Calculated properties

Ag2PdCl6 (R-3) by r2SCAN meta-GGA -> hole DOS mass 12.248 m₀, vertical energy spacing from the valence band edge to the next band below 0.00 eV
CdBi$_2$O$_4$ (C2/m) by r2SCAN+D4 -> mass per unit volume 8.57 g cm⁻³, energy relative to competing phases 17 meV atom⁻¹
Cs2KCoF6 (Fm-3m) by HSE06 hybrid DFT -> computed E$_g$^dir 5.45 eV
Tl$_2$Te (Fm$\bar{3}$m) by HSE06 hybrid DFT -> enthalpy of formation -0.27 eV/atom; vs experiment: Tl2Te (C2/c): formation enthalpy -92 kJ/mol, or -0.318 eV/atom (298 K)
CaHSeI (P6$_3$mc) by HSE06 hybrid DFT -> computed E$_g$^dir 4.77 eV
SnIn (Pmmm) by r2SCAN meta-GGA -> r2SCAN resistivity of a square wire of width 8 nm at 300 K 18.8 μΩ cm
Ti$_2$TlRbO$_5$ (Cm) by r2SCAN meta-GGA -> ε(0) 18.5
monoclinic MnLi$_2$O$_3$ by r2SCAN+U -> enthalpy of formation -2.20 eV/atom; vs experiment: formation enthalpy -1230 kJ/mol (powder, quoted experimental value)
LiYNi2As2 (P-3m1) by r2SCAN meta-GGA -> average volume per atom 15.2 Å³ per atom
Ba2ZnTeO6 (R-3m) by r2SCAN meta-GGA -> total magnetic moment per atom 0.00 Bohr magnetons per atom
Ba2TiO4 (C2/m) by r2SCAN meta-GGA -> total magnetic moment per atom 0.00 Bohr magnetons per atom
ThGe (Fm$\bar{3}$m) by r2SCAN meta-GGA -> mass per unit volume 8.95 g cm⁻³, energy relative to competing phases -157 meV atom⁻¹, energy of cohesion 5.82 eV/atom, DOS(E$_F$) 0.24 per eV per atom; vs experiment: density 9.17 g/cm³ (theoretical)
K2Ga2Sb2O7 (P-3) by HSE06 hybrid DFT -> computed E$_{gap}$ 4.36 eV
Bi$_3$YLa$_2$Te$_2$ (I4/mmm) by DFT (PBEsol) -> phonon contribution to the resistivity at T = 300 K along the best-conducting axis 14.83 μΩ cm, ratio of the largest to the smallest principal resistivity 4.72, phonon contribution to the electrical resistivity at 77 K (Ziman formula) 4.23 μΩ cm, phonon-limited temperature coefficient of resistivity α (300 K) 0.34 % per K, Drude transport lifetime τ$_{tr}$ at T = 300 K 13.0 fs, DFT-PBEsol intraband plasma frequency 4.33 eV
LaTlO$_2$ (R$\bar{3}$m) by r2SCAN meta-GGA -> mass per unit volume 8.08 g cm⁻³, energy relative to competing phases 112 meV atom⁻¹, energy of cohesion 5.36 eV/atom
GaSe (C2/m) by r2SCAN+rVV10 -> electron density-of-states effective mass 0.31 m₀, minimum directional electron effective mass 0.22 m₀, maximum directional electron effective mass 0.43 m₀, interband spacing to the next-higher band at the electron band edge 0.63 eV, hole DOS mass 0.60 m₀, minimum eigenvalue of the hole effective-mass tensor 0.14 m₀; vs experiment: GaSe (phase not stated): electron mass 1.6 m_e (along c), hole mass 0.5 m_e (density-of-states, approximate value, p-type, Hall constant)
BaIn2PoO6 (R3) by HSE06 hybrid DFT -> computed E$_{gap}$ 4.26 eV
PtPdSi$_2$ (Pmn2$_1$) by r2SCAN meta-GGA -> average volume per atom 14.9 Å³ per atom
CrTeCl (I4$_1$md) by HSE06 hybrid DFT -> computed E$_g$^dir 2.03 eV
BeSrAsH (P4/nmm) by r2SCAN meta-GGA -> computed band gap with SOC (negative for band overlap) 1.36 eV
Ti$_2$O$_2$N (P$\bar{3}$m1) by r2SCAN+rVV10 (remark: the magnetic order is undecided) -> total magnetic moment per atom 0.12 Bohr magnetons per atom
MgBaNH (R3m) by r2SCAN meta-GGA -> average volume per atom 17.1 Å³ per atom
RaTe$_2$O$_5$ (P2$_1$2$_1$2$_1$) by r2SCAN meta-GGA -> bulk modulus of elasticity 35 GPa, modulus of elasticity in shear 17 GPa, modulus of elasticity in tension 44 GPa
RaBaNi2O6 (Pmmn) by r2SCAN+U -> computed E$_{gap}$ 1.89 eV
RaAl2S4 (I422) by r2SCAN meta-GGA -> total magnetic moment per atom 0.00 Bohr magnetons per atom
Ti2VAu (P42/mmc) by DFT-LDA -> enthalpy of formation -0.32 eV/atom
Zr$_2$Te (P4/nmm) by DFT (PBEsol) -> logarithmically averaged phonon energy ħω_log 14.3 meV, λ⟨ω²⟩ 58 meV²
AgLi$_3$S$_2$ (Ibam) by HSE06 hybrid DFT -> computed E$_{gap}$ 3.19 eV
AlZn$_2$PS$_2$ (Imm2) by r2SCAN+rVV10 -> computed E$_{gap}$ 2.83 eV
SnTl$_2$Cl$_6$ (Fm$\bar{3}$m) by r2SCAN+rVV10 -> ε(0) 18.4
HgRuCsAs (Cmce) by r2SCAN meta-GGA -> average volume per atom 29.8 Å³ per atom
SrBaNH (R3m) by r2SCAN+rVV10 -> average volume per atom 21.1 Å³ per atom